crystal	space group	system	theory	remark	result	experimental value
MgAg2SiO4	I-4	-	MACE-MPA-0 (machine-learned potential)	without LO-TO splitting	maximum zone-center phonon frequency (no LO-TO splitting) 823 cm-1	-
Al3B3N4P2	P3m1	-	rev-vdW-DF2	-	E_f -0.2 eV/atom	-
tetragonal SrHfO3	I4/mcm	-	PBEsol	-	D_calc 7.763 g cm⁻³; mean nearest-neighbour distance 2.170 angstrom; a-axis length 5.708 angstrom; mean distance d_avg of the 6 nearest atoms from the Hf site 2.065 angstrom	SrHfO3 (orthorhombic perovskite, Pnma): density = 7.6 g/cm³
ordered In0.5Ga0.5P	Cm	biaxially strained by +0.5% in the (001) plane	PBEsol	-	longest In bond length in the first coordination shell 2.568 angstrom; perpendicular strain ε⊥ along the (001) normal -0.409 %	-
wurtzite gallium(III) arsenide	-	-	PET-OMAD-S (machine-learned potential)	without LO-TO splitting	maximum zone-center phonon frequency (no LO-TO splitting) 255 cm-1	GaAs (P63mc): highest zone-centre phonon = 267 cm⁻¹ (nanostructure, Raman scattering at room temperature)
MnFeCo2Pt2Ni2	P4/mmm	-	AM05	-	magnetic moment per atom 1.4 Bohr magnetons per atom	-
Na2PtH4	I4/mmm	-	r2SCAN	-	harmonic average of the effective mass of holes over crystal directions 2.414 m_0	-
Sn2Ge3SiN8	C2/m	-	MACE-MPA-0 (machine-learned potential)	-	B0 191 GPa	-
Sn2GePb	Pm	-	PBEsol	-	mean atomic volume 33 Å3/atom	-
ordered HgS0.5Se0.5	Pmc21	-	PET-OMat-S (machine-learned potential)	-	ΔE relative to the Cm configuration -1.970 meV per atom	-
As3Se2S	P-3m1	-	PET-MAD-S 1.6 (machine-learned potential)	without LO-TO splitting	maximum zone-center phonon frequency (no LO-TO splitting) 199 cm-1	-
AgCuMn2As2	Pm	uniaxially strained by +0.75% along [100]	LDA	-	DOS within ~0.4 eV of EF 0.429 states/eV per atom; maximum site-projected spin moment 3.776 Bohr magnetons	-
ordered Mg0.6Zn0.4O	I4/mmm	-	PBEsol	-	E_f -2.3 eV/atom	-
Ta3VO10	Pm	biaxially strained by -3% in the (001) plane	PBEsol	-	mean atomic volume 13 Å3/atom	-
In6PAs5	P3m1	-	PET-OMAD-S (machine-learned potential)	-	mean atomic volume 28 Å3/atom	-
Ca3CdF8	Cmmm	-	PBE	-	mean atomic volume 14 Å3/atom	-
tantalum(V) oxide	Pmm2	P = 5 GPa	LDA	-	computed minimum vertical band gap 2.594 eV	Ta2O5 (Amm2) at ambient pressure: band gap = 4.0 eV (powder, diffuse reflectance)
YGaN2	P3m1	-	PET-OMAD-S (machine-learned potential)	-	second-order elastic constant C44 10.72 GPa; Poisson's ratio from the Hill-averaged bulk and shear moduli 0.409; aggregate compressional wave velocity VP 5.486 km s⁻¹; transverse wave speed cT in a polycrystalline solid 2.156 km s⁻¹; Debye temperature from elastic wave velocities 297.8 K	-
ordered Mg0.5Zn0.5O	P3m1	P3m1 ordering, 33% unlike pairs	rigid-ion Morse (force field)	-	relative energy vs. the P3m1 ordering with 17% heteroatomic pairs -0.167 meV per atom	-
alpha-NiS	P63/mmc	started as P63mc	PBEsol	doubtful: it includes the strain energy of another functional's geometry	E_f -0.4 eV/atom	formation enthalpy = -92.8 kJ/mol (NiAs type, 298 K)
Bi2InGaO6	P-3m1	-	PBEsol	doubtful	DOS within ~0.2 eV of EF 0.038 states/eV per atom	-
Al2AsP	R3m	-	LDA	-	relative energy vs. the P3m1 ordering with 17% heteroatomic pairs 0.059 meV per atom	-
In2GaAlSe6	P-6m2	-	r2SCAN	-	B0 66 GPa	-
Al7P2As5	R3m	+1% biaxial strain in the (0001) plane	PBE	-	mean atomic volume 23 Å3/atom	-
B1 hafnium monocarbide	-	biaxially strained by +1% in the (001) plane	SevenNet-0 (machine-learned potential)	-	strain-induced change in total energy 4.560 meV per atom; mean in-plane normal stress in the tension-positive convention 5.670 GPa	-
PbSrTi2O6	P4/mmm	-	HSE06	-	computed minimum vertical band gap 3.263 eV	-
Ga3NAs2	P3m1	-	PBEsol	-	DOS within ~0.2 eV of EF 0.097 states/eV per atom	-
Na6AsBi	P-6m2	-	HSE06	-	computed minimum vertical band gap 0.217 eV	-
BaNi2As2	I4/mmm	P = 20 GPa	r2SCAN	-	computed energy gap 0.0 eV	BaNi2As2 (phase not stated) at ambient pressure: band gap = 0 eV (a metal, no gap)
LaLuY2O6	P3m1	biaxially strained by -0.75% in the (0001) plane	PBE	-	strain-induced change in total energy 1.305 meV per atom; mean in-plane normal stress in the tension-positive convention -1.971 GPa	-
vanadia	R-3m	-	PBE0	-	computed minimum vertical band gap 4.084 eV	V2O5 (Pmmn): smallest direct gap = 2.3 eV (powder, diffuse reflectance)
Mn3Co3Ni2N2	Pmmm	-	PBEsol	-	E_f -0.1 eV/atom	-